DFT results

crystal  symmetry  case  functional  remark  valence band maximum below the vacuum level [eV]  experiment
yttrium tantalate (YTaO4)  P21, monoclinic  (100) surface, thickness t = 5.1 Å  GGA-PBE  -  6.9  -
TiVO4  Pmn21, orthorhombic  (100) surface, thickness t = 4.4 Å  GGA-PBE  -  5.4  -
ordered GaP0.5As0.5  C2/m, monoclinic  (100) surface, thickness t = 13.1 Å  HSE06@PBE  -  4.8  -
ordered HgS0.2Se0.4Te0.4  R3m, rhombohedral  (11-20) surface, thickness t = 6.6 Å  GGA-PBEsol  -  5.2  -
CuPt-ordered In0.5Ga0.5P  -  (11-20) surface, thickness t = 8.0 Å  HSE06@PBE  -  5.7  -
Al3As2Sb  I-4m2, tetragonal  (100) surface, thickness t = 4.2 Å  HSE06  -  5.6  -
BaLi2GeS4  I-42m, tetragonal  (100) surface, thickness t = 10.0 Å  GGA-PBE  -  6.1  -
InGaS3  R32, rhombohedral  (10-10) surface, thickness t = 3.7 Å  HSE06@PBE  -  7.1  -
ordered Sn0.5Si0.5O2  C2221, orthorhombic  (110) surface, thickness t = 15.8 Å  GGA-PBEsol  -  8.3  -
SnSi2Ge3  I-4m2, tetragonal  (100) surface, 4.1-Å-thick slab passivated with hydrogen  GGA-PBEsol  -  4.7  -
zinc-blende GaP  F-43m  (110) surface, 11.7 Å film  HSE06@PBE  -  5.8  ionisation energy = 5.98 eV (single crystal, (110) face, 1x1 surface)
zinc-blende cadmium telluride  -  (110) surface, thickness t = 9.1 Å  GGA-PBEsol  -  5.2  ionisation energy = 5.8 eV ((110) face)
antifluorite rubidium selenide  -  (111) surface, thickness t = 18.4 Å  HSE06@PBE  -  3.7  -
Ga2AlNAs2  Imm2, orthorhombic  (100) surface, thickness t = 3.7 Å  GGA-PBEsol  -  4.8  -
ordered Hf0.5Zr0.5Sn2S6  -  sheet  HSEsol  -  7.4  -
ordered In0.8Al0.2As  R3m, rhombohedral  (11-20) surface, thickness t = 8.6 Å  GGA-PBE  -  5.0  -
CsTlClI  P4mm, tetragonal  (110) surface, thickness t = 3.5 Å  GGA-PBEsol  -  4.8  -
BiSbSTe2  R3m  sheet, 2 layers  optB86b-vdW  doubtful  4.6  -
akimotoite (MgSiO3)  R-3  (0001) surface, 18.3 Å film  GGA-PBE  -  5.1  -
zircon lutetium orthovanadate  -  (110) surface, thickness t = 10.0 Å  r²SCAN+rVV10  -  7.9  -
Li2ClF  P4/mmm, tetragonal  (110) surface, thickness t = 11.8 Å  r²SCAN  -  7.8  -
thallium(I) oxide (Tl2O)  R-3m, rhombohedral  sheet, 1L nanosheet  r²SCAN+D3(BJ)  -  5.0  -
B1 rubidium fluoride  -  (001) surface, thickness t = 11.5 Å  HSE06@PBE  -  7.4  -
HgZnO2  P3m1  (11-20) surface, 10.0 Å film  PBE+D3  -  5.9  -